Calculated properties

HSE06 hybrid DFT run on Al5GaZn4S12 in #1 finished: volume per atom = 22 Å^3/atom
r2SCAN meta-GGA run on FeCeGe2 in #71 finished: volume per atom = 19 Å^3/atom
r2SCAN meta-GGA run on NiFeSiP5 in #12 finished: volume per atom = 15 Å^3/atom
r²SCAN+rVV10 run on Bi2Mg2Ba in #156 finished: volume per atom = 37 Å^3/atom; vs measured: Bi2Mg2Ba (P-3m1): volume 33.63 Å³/atom (diffraction)
r2SCAN meta-GGA run on MnRh2Hg in P21/m finished: volume per atom = 16 Å^3/atom
r²SCAN+rVV10 run on GaGe2Bi in I-42d finished: volume per atom = 27 Å^3/atom
HSE06 hybrid DFT run on USrBa2O6 in #14 finished: volume per atom = 17 Å^3/atom
r2SCAN meta-GGA run on Ga2HgO4 in #62 finished: volume per atom = 12 Å^3/atom
r²SCAN+rVV10 run on Ti8Na8S31 in #1 finished: volume per atom = 21 Å^3/atom
r2SCAN meta-GGA run on Ti31RhMg8N40 in #83 finished: volume per atom = 10 Å^3/atom
r2SCAN meta-GGA run on AlY4LiSi2 in #12 finished: volume per atom = 24 Å^3/atom
r²SCAN+rVV10 run on Ag2HgSiTeSe3 in Cm finished: volume per atom = 26 Å^3/atom
r2SCAN meta-GGA run on Cu6YTl8LiF24 in #200 finished: volume per atom = 15 Å^3/atom
r2SCAN meta-GGA run on LiMgCdGaO4 in Pc finished: volume per atom = 12 Å^3/atom
r2SCAN meta-GGA run on Ba2Cu2SO4Se2 in #5 finished: volume per atom = 18 Å^3/atom
HSE06 hybrid DFT run on Nd8C3N12 in #11 finished: volume per atom = 17 Å^3/atom
r2SCAN meta-GGA run on MgHf4N5 in I4/m finished: volume per atom = 11 Å^3/atom
HSEsol run on Cd7Mg16Sb2Te23 in #1 finished: volume per atom = 33 Å^3/atom
r2SCAN meta-GGA run on MgAlO(BO3) in Pmc21 finished: volume per atom = 9 Å^3/atom; vs measured: MgAlO(BO3) (Pnma): volume 8.66 Å³/atom (diffraction)
r²SCAN+rVV10 run on Zr5TiMo12O47Se in Cm finished: volume per atom = 16 Å^3/atom
r2SCAN meta-GGA run on Cu3SCl2 in #44 finished: volume per atom = 19 Å^3/atom
r2SCAN meta-GGA run on Nb5AlSb3 in P63/mcm finished: volume per atom = 19 Å^3/atom
r2SCAN meta-GGA run on AlGaCo2 in #225 finished: volume per atom = 12 Å^3/atom
r²SCAN+rVV10 run on Ba11Sb4Te5 in #9 finished: volume per atom = 42 Å^3/atom
r²SCAN+rVV10 run on NaTiW3Si8N16 in P-6m2 finished: volume per atom = 11 Å^3/atom
vdW-DF3-opt2 run on Ta2Pb3S4 in #166 finished: volume per atom = 23 Å^3/atom
r²SCAN+rVV10 run on AsS3 in #199 finished: volume per atom = 40 Å^3/atom
r²SCAN+rVV10 run on IrSbP in #14 finished: volume per atom = 19 Å^3/atom
r2SCAN meta-GGA run on Al4Fe3N5 in #21 finished: volume per atom = 11 Å^3/atom
r2SCAN meta-GGA run on Nb4AlLaSr3SiO14 in #4 finished: volume per atom = 13 Å^3/atom
r2SCAN meta-GGA run on Ag2FeCrSe4 in R3m finished: volume per atom = 21 Å^3/atom
r²SCAN+rVV10 run on IrB6O12 in #148 finished: volume per atom = 12 Å^3/atom